{"formula": "Al3 As1 Sb2", "sg": "P3m1", "case": "+1.5% shear deformation between [0001] and [11̄00]", "xc": "HSE06@PBE", "calculated minimum direct energy gap [eV]": 1.049}
{"formula": "FeB-type HfSi", "sg": "Pnma", "xc": "WC", "N(E) within ~0.4 eV of EF [states/eV per atom]": 0.273}
{"formula": "Mo1 O6 Re1", "sg": "P42₁2", "xc": "LDA", "density ρ [g/cm³]": 6.054, "nearest-neighbor distance averaged over all atoms [Å]": 1.851, "unit-cell parameter a [Å]": 5.255, "lattice constant c [Å]": 7.511, "avg. NN distance at the Re site (5 neighbors) [Å]": 1.850}
{"formula": "Cu1 N2 Sn1 Tl1", "sg": "P4̄m2", "xc": "r2SCAN", "N(E) within ~0.2 eV of EF [states/eV per atom]": 0.247}
{"formula": "F2 Pb1", "sg": "P4₁2₁2", "case": "keeping the SnF₂ lattice", "xc": "PBEsol", "wavenumber of the lowest-lying optical phonon at the Brillouin zone centre (negative if imaginary) [cm^-1]": 24.18, "mean clamped-ion dielectric constant": 3.497, "n_avg (long-wavelength limit, mean over directions)": 1.870, "birefringence (ne − no)": 0.031, "measured": "unstrained F2 Pb1 (phase not stated): electronic permittivity 3.08, refractive index 1.7337 (at 1500 nm)"}
{"formula": "Ge1 Nb2 Si3 Zr2", "sg": "Pm", "xc": "PBEsol", "remark": "doubtful: the average over energy may be far from the value at the Fermi level itself, and can even change the other way", "N(E) within ~0.2 eV of EF [states/eV per atom]": 0.484}
{"formula": "rock-salt SrTe", "sg": "Fm3̄m", "case": "uniaxial strain ∥ [111]: +1%", "xc": "PBE", "V/N [Å³ per atom]": 38.1}
{"formula": "Eu1 Si1 Zn1", "sg": "Immm", "case": "(100) in-plane biaxial strain of -0.8%", "xc": "PBEsol", "V/N [Å³ per atom]": 20.3, "measured": "unstrained Eu1 Si1 Zn1 (P63/mmc): volume 23.02 Å³/atom (diffraction)"}
{"formula": "O4 Ta1 W1", "sg": "I4̄m2", "case": "P = 12 GPa", "xc": "PET-OMAD-S (machine-learned potential)", "V/N [Å³ per atom]": 10.6}
{"formula": "Sr2HfNbO6", "sg": "P4/mmm", "case": "+2.25% uniaxial strain along [001]", "xc": "PET-OMat-S (machine-learned potential)", "strain energy Es [meV/atom]": 6.043, "uniaxial stress (tension positive) [GPa]": 6.057}
{"formula": "Ag1 La1 Zn1", "sg": "P6̄m2", "case": "keeping the LaAgCu lattice", "xc": "PBE", "N(E) within ~0.2 eV of EF [states/eV per atom]": 0.901, "mean magnitude of the group velocity on the Fermi surface [10⁵ m/s]": 3.746}
{"formula": "Fe3 Ni5", "sg": "Pm", "xc": "MACE-MPA-0 (machine-learned potential)", "wavenumber of the lowest-lying optical phonon at the Brillouin zone centre (negative if imaginary) [cm^-1]": 90.55}
{"formula": "Al2 Se4 Zn1", "case": "isolated sheet, keeping the ZnAl₂S₄ lattice", "xc": "PBEsol", "electron affinity [eV]": 3.60}
{"formula": "Cl6 Ge1 Zn1", "case": "isolated sheet, keeping the CdGeCl₆ lattice", "xc": "PBE+SOC", "electron affinity [eV]": 5.01}
{"formula": "Pt1 S2 Se2 Ti1", "sg": "C2/m", "xc": "r²SCAN+rVV10", "remark": "doubtful", "N(E) within ~0.2 eV of EF [states/eV per atom]": 0.084}
{"formula": "Cd1 Hg1 S2", "sg": "P3m1", "case": "(101̄0) in-plane biaxial strain of +1.6%", "xc": "LDA", "remark": "without LO-TO splitting", "highest phonon wavenumber at q = 0 (without LO–TO splitting) [cm^-1]": 304}
{"formula": "Al2 Ga1 P3", "sg": "P3m1", "case": "keeping the InAl₂P₃ lattice", "xc": "PBEsol", "remark": "doubtful", "me* [m0]": 0.36}
{"formula": "Cu1 O1", "sg": "P6₃/mmc", "case": "P = 1 GPa", "xc": "PBE", "V/N [Å³ per atom]": 12.5, "measured": "Cu1 O1 (C2/c) at ambient pressure: volume 10.13 Å³/atom (diffraction)"}
{"formula": "Hf1 N4 Sr2 Zr1", "sg": "C2/m", "case": "uniaxial strain ∥ [100]: +3%", "xc": "PET-OMat-S (machine-learned potential)", "strain energy Es [meV/atom]": 11.41, "uniaxial stress (tension positive) [GPa]": 8.365}
{"formula": "CdI2-type PtSe₂", "case": "(0001) in-plane biaxial strain of -1.2%", "xc": "r²SCAN+rVV10", "remark": "doubtful: it relaxed to a cell whose proportions differ from the given one's by over 8%", "strain energy Es [meV/atom]": 2.927, "avg. in-plane stress (+ = tension) [GPa]": -1.893}
{"formula": "S1 Se1 V1", "case": "isolated sheet, keeping the TiSSe lattice", "xc": "PBEsol", "remark": "doubtful", "N(E) within ~0.2 eV of EF [states/eV per atom]": 0.437, "spin polarisation of the electronic states near the Fermi level [%]": 46.19}
{"formula": "θ-Al₂O₃", "case": "uniaxial strain ∥ [010]: +0.5%", "xc": "PBE", "unit-cell parameter a [Å]": 11.91, "lattice parameter b [Å]": 2.956, "lattice constant c [Å]": 5.673, "density ρ [g/cm³]": 3.497, "nearest-neighbor distance averaged over all atoms [Å]": 1.804, "distance from aluminum to the closest atom in its first coordination shell [Å]": 1.771, "measured": "Al2O3 (C2/m): a = 11.795, b = 2.91, c = 5.621 Å (powder, diffraction structure refinement, on the paper's own axes); unstrained Al2O3 (θ, monoclinic, C2/m): density 3.56 g/cm³"}
{"formula": "Zn4Bi2S", "sg": "P4/mmm", "xc": "SevenNet-0 (machine-learned potential)", "E_f [eV atom⁻¹]": 0.16}
{"formula": "S2 W1 Zr1", "sg": "Pmm2", "case": "uniaxial strain ∥ [010]: -2%", "xc": "RPBE", "N(E) within ~0.2 eV of EF [states/eV per atom]": 0.519, "mean magnitude of the group velocity on the Fermi surface [10⁵ m/s]": 4.686}
{"formula": "PtSb", "sg": "P63/mmc", "case": "on the lattice of NiSb", "xc": "AM05", "calculated band gap Eg [eV]": 0.00, "measured": "unstrained PtSb (B8_1, P63/mmc): band gap 0 eV (a metal, no gap)"}
{"formula": "Bi", "sg": "P6₃/mmc", "xc": "LDA", "in-plane ρ0 × λ (⊥ c) [10⁻¹⁶ Ω m²]": 7.252}
{"formula": "MgScGaO4", "sg": "R3m", "case": "+1.5% uniaxial strain along [0001]", "xc": "PBE", "mean lateral strain ε_lat [%]": -0.421}
{"formula": "pyrochlore Y₂Zr₂O₇", "case": "(001) in-plane biaxial strain of -0.8%", "xc": "PBEsol", "calculated minimum direct energy gap [eV]": 2.699}
{"formula": "Ge3 N8 Sn3", "sg": "P6̄", "xc": "HSE06@PBE", "calculated band gap Eg [eV]": 2.00}
{"formula": "MoSSe", "sg": "P-6m2", "case": "-1.6% biaxial strain in the (0001) plane", "xc": "PBE+D3(BJ)", "remark": "without LO-TO splitting", "highest phonon wavenumber at q = 0 (without LO–TO splitting) [cm^-1]": 463, "measured": "MoSSe (P3m1): highest zone-centre phonon 442 cm⁻¹ (film, 1 layer, 10 K, Raman)"}
{"formula": "Ge1 O2 Pt1", "sg": "P4mm", "xc": "HSE06@PBE", "calculated minimum direct energy gap [eV]": 1.914}
{"formula": "Cd2 Ge1 Hf1 O6", "sg": "R3", "xc": "PET-OMat-S (machine-learned potential)", "bulk modulus K [GPa]": 170}